DFT results

Cs1 In3 O5 in Pnma / DFT (r2SCAN) / formation energy from the elements -1.80 eV/atom
CrB-type HfAl in Cmcm / DFT (r2SCAN) / formation energy from the elements -0.45 eV/atom; vs lab value: formation enthalpy = -79.79 kJ/mol (direct synthesis calorimetry)
Y5Ge6 in Cmmm / DFT (r2SCAN) / formation energy from the elements -0.86 eV/atom
Al6 Sr5 in C2/m / DFT (r2SCAN) / formation energy from the elements -0.22 eV/atom
Ca2 Mo1 O6 Ta1 in P21/m / r²SCAN+U / formation energy from the elements -3.08 eV/atom
ordered Mg0.5Zn0.5SiP2 in I-4 / DFT (r2SCAN) / formation energy from the elements -0.45 eV/atom
B1 ThAs, treated as non-magnetic / DFT (r2SCAN) / formation energy from the elements -1.60 eV/atom
Cu1 Nd1 Sn1 in P63mc / DFT (r2SCAN) / formation energy from the elements -0.66 eV/atom
O1 Ti3 Zn1 in Pm-3m / DFT (PBEsol) / formation energy from the elements -1.22 eV/atom
CaAuCd in Pnma / DFT (r2SCAN) / formation energy from the elements -0.68 eV/atom
O4 Ti1 V2 in Cmmm / r²SCAN+U / formation energy from the elements -2.63 eV/atom
Ga8 Tb3 in Immm / DFT (r2SCAN) / formation energy from the elements -0.64 eV/atom